Ta5V (P2/m) / HISS / cell volume per atom: 17.4 Å^3/atom
VGaCo2 (P4/mmm) / DFT-HSE06 / cell volume per atom: 12.2 Å^3/atom; vs experiment: VGaCo2 (Fm-3m): volume 12.08 Å³/atom (diffraction)
thallium bismuth sulfide (R-3m), P = 2 GPa / SCAN / cell volume per atom: 26.0 Å^3/atom; vs experiment: TlBiS2 (R-3m) at ambient pressure: volume 26.59 Å³/atom (295 K, diffraction)
InOs2Ta (Fm-3m) / DFT-r2SCAN / cell volume per atom: 16.2 Å^3/atom
Ga4SrBaO8 (P-31m) / DFT-HSE06 / cell volume per atom: 14.6 Å^3/atom
ordered Sn0.5Ge0.5 (P63mc) / PET-MAD-S 1.6 (machine-learned potential) / cell volume per atom: 29.1 Å^3/atom
MoTi3S2Se6 (Pmm2) / rVV10 / cell volume per atom: 21.6 Å^3/atom
β′-Cu4Ti / DFT-PBEsol / cell volume per atom: 12.1 Å^3/atom
FeSi-type cobalt monogermanide / DFT-r2SCAN / cell volume per atom: 12.0 Å^3/atom
IGZO (R3m), biaxially strained by -1% in the (0001) plane / optPBE-vdW / cell volume per atom: 12.1 Å^3/atom
ordered Ga0.4Al0.6Sb (C2) / DFT-r2SCAN / cell volume per atom: 29.3 Å^3/atom
YCN2F (Cmcm) / DFT-r2SCAN / cell volume per atom: 11.8 Å^3/atom
AlRu3Mo2 (Cmmm) / DFT-r2SCAN / cell volume per atom: 14.2 Å^3/atom
Co6AlP4 (P-6m2) / PET-OMat-S (machine-learned potential) / cell volume per atom: 11.2 Å^3/atom
Sn6SiO8 (F-43m), P = 2.5 GPa / DFT-PBEsol / cell volume per atom: 17.3 Å^3/atom; vs experiment: Sn6SiO8 (P63mc) at ambient pressure: volume 18.77 Å³/atom (diffraction)
Pb3PtSeTe3 (R3m) / SevenNet-l3i5 (machine-learned potential) (remark: doubtful: it relaxed to a cell whose proportions differ from the given one's by over 8%) / cell volume per atom: 29.7 Å^3/atom